Calculated properties

With HSE, we obtain for the magnesium–hydrogen complex (Mg$_{Si}$–H$_{i}$) in α-quartz silica (μ$_{tot}$(q = +2) = 1 μB, μ$_{tot}$(q = +1) = 0 μB) (remark: it has rearranged away from the named sites; the same atoms are lower as another defect; such values missed their lab check) an effective phonon energy (charge +2, along the +2/+1 configuration coordinate) of 35 meV, a relaxation energy (charge +1, from the geometry of charge +2) of 1.63 eV, a Huang Rhys factor (charge +1, from the geometry of charge +2) of 33, an effective phonon energy (charge +1, along the +2/+1 configuration coordinate) of 43 meV and an emission width at 0 K (electron capture at charge +2) of 0.72 eV.

Calculations on the gas-phase ion-pair formation e⁻ + MoSF3 → MoF3⁺ + S⁻ + e⁻ with CCSD(T)//ωB97X-D3(BJ) (remark: not checked against measurements; some of this molecule's thresholds have a large triples correction) yield a thermochemical threshold energy at 0 K of 11.39 eV.

Calculations on a C atom (in C4H13N2OTi; bonded to 3 H and N; one of 4 alike) of the adsorbed product of the step O-Ti(NMe2)3* + H2O → O-Ti(NMe2)2(OH)* + HNMe2 (earlier: Ti(NMe2)4 binds at O-H and loses NMe2 as HNMe2) on surface-hydroxylated anatase TiO$_2$(001) (4.7 OH_t/nm²) (surface coverage 0.78 nm⁻²) with r2SCAN+rVV10 (remark: the real surface's full reconstruction is left out; the product may have lower forms) yield a shortest bond length C-H of 1.09 Å, a longest bond length C-H of 1.10 Å, a bond length C-N of 1.44 Å and a height above the adsorbate-free surface's top heavy atom of 4.1 Å.

Calculations on a hafnium vacancy (VHf) in o-hafnium oxide (Pca2$_1$) (μ$_{tot}$(q = 0) = 0 μB, μ$_{tot}$(q = -1) = 1 μB) with r²SCAN (remark: the same atoms are lower as another defect; a lower electronic state was found; such energies were too low in their lab check) yield a vertical emission energy if radiative (electron capture at charge 0) of 0.41 eV and a vertical photoionization energy (hole release from charge 0) of 4.53 eV.

With r²SCAN, we obtain for a substitutional gold impurity at the germanium site (AuGe) in zinc-blende Ge$_{0.5}$Si$_{0.5}$ (ordered structure, -1 charge state) (remark: rough, as its electronic state depends on the k-points) a distance from Au to Si (the 3 nearest Si) of 2.38 Å and a distance from Au to Si (the 4th nearest Si) of 2.39 Å.

With scalar-relativistic Hartree-Fock, we obtain for a pair of neutral Cu and Mo atoms in vacuum (lowest electronic state found, head-on collision, vs. center-of-mass energy) (remark: not checked against measurements) a distance of closest approach (at 3 eV) of 1.952 Å, a distance of closest approach (at 10 eV) of 1.627 Å, a distance of closest approach (at 30 eV) of 1.332 Å, a distance of closest approach (at 100 eV) of 1.043 Å, a distance of closest approach (at 300 eV) of 0.813 Å and a distance of closest approach (at 1000 eV) of 0.605 Å.

With transition-state theory on r2SCAN+rVV10, we obtain for (cyclopentadienyl)trimethoxohafnium adsorbed on Co (0001), bare (slab cell with a surface area of 0.84 nm²) (remark: crowded by its periodic images) a Arrhenius activation energy of molecular desorption (250 °C) of 2.00 eV, a log10 of the prefactor of molecular desorption in s⁻¹ (250 °C) of 21.2, a log10 of the rate constant of molecular desorption in s⁻¹ (150 °C) of -2.6, a log10 of the rate constant of molecular desorption in s⁻¹ (250 °C) of 2.0, a log10 of the rate constant of molecular desorption in s⁻¹ (350 °C) of 5.1 and a log10 of the rate constant of molecular desorption in s⁻¹ (450 °C) of 7.2.

Calculations on the reaction NH2* → NH2(g) (desorption of a radical) at a surface C atom at a step's edge on 4H-SiC(0001) with bilayer-height steps and H termination away from the reaction site (adjacent C-H group, surface supercell of 2.62 nm²) with rev-vdW-DF2//r2SCAN+rVV10 (remark: not checked against measurements) yield a desorption energy of 3.31 eV.

With RPBE//rev-vdW-DF2, we obtain for COH(ads) → OH(ads) + C(ads) on Ni(111) an activation barrier from the adsorbed reactant of 1.91 eV.

Calculations on wurtzite AlN alloyed with Zn and Si at 16.7% and 16.7% of the cation sites, respectively ((0001) film, in-plane biaxial strain +2%, a single quasi-random Al$_{32}$Zn$_8$Si$_8$N$_{48}$ configuration) with LDA (remark: not checked against measurements) yield a static permittivity perpendicular to c (at fixed strain) of 9.33 and a static permittivity along c (at fixed strain) of 10.45.

With r2SCAN+rVV10//rev-vdW-DF2, we obtain for the loss of SiH$_3$ from cyclo[C(CH$_3$)(SiH$_3$)CHCHCHCH](a) to give MeCp(a) + SiH$_3$(a) on PtSi (Si-terminated (011) surface, cell edges b < a < c) (remark: not checked against measurements) a reaction energy (each species adsorbed separately) of -0.69 eV.

With r²SCAN, we obtain for Ni1 Pd2 Te2 (Ibam) (lattice parameters ordered b > a > c) a lattice constant a of 6.362 Å, a lattice constant b of 11.438 Å and a lattice constant c of 5.133 Å. In the lab, it shows a = 6.311, b = 11.247, c = 5.167 Å (powder X-ray diffraction, on the paper's own axes).

Calculations on the reaction Si-N + NH3 → Si-NH2 + H-N of one molecule with one Si-N bond in hydrogenated amorphous silicon nitride (SiN:H) with 20% H (modelled as Si44N62H26) (at one 1.75 Å bond picked as typical, with the attacked Si bonded to 4 N, and the leaving N to 3 Si at angles of 116° and 125° to the bond) with r2SCAN on r2SCAN+rVV10 geometries (remark: barely checked against measurements; the glass is a bond-switching model; probably about 0.2 eV too low, to judge by coupled cluster on molecules; the attacked bond doesn't fully break) yield a transition-state energy (relative to the free gas and the empty glass) of 3.14 eV and an activation barrier (from the molecule's lowest state beside the bond) of 3.11 eV.

With r2SCAN+rVV10, we obtain for the removal of one surface atom as CuI2(g) on initially bare Cu(111), after adsorbing 6.1 I per nm² (0.66 nm² cell) (remark: not checked against measurements; an upper bound) a removal energy (at the easiest site found, with any ligands taken from the surface) of 5.61 eV.

With RPBE//rev-vdW-DF2, we obtain for the (1 0 2) surface plane of Rh2 Si1 (Pnma) (outer planes as cut: Si/Si/Si/Rh at depths of 0.0/0.1/0.2/0.4 Å, axes: 5.5 × 3.9 × 7.4 Å) (remark: not checked against measurements) a surface energy (at mid-range chemical potentials) of 1.90 J/m2.

With scalar-relativistic r2SCAN, we obtain for a pair of neutral Mo and Hf atoms in vacuum (energetically lowest electronic state obtained) a highest occupied orbital energy (0.35 Å apart) of -4.18 eV, a highest occupied orbital energy (0.4 Å apart) of -2.25 eV, a highest occupied orbital energy (0.45 Å apart) of -3.40 eV, a highest occupied orbital energy (0.5 Å apart) of -4.22 eV, a highest occupied orbital energy (0.6 Å apart) of -4.37 eV and a highest occupied orbital energy (0.7 Å apart) of -4.67 eV.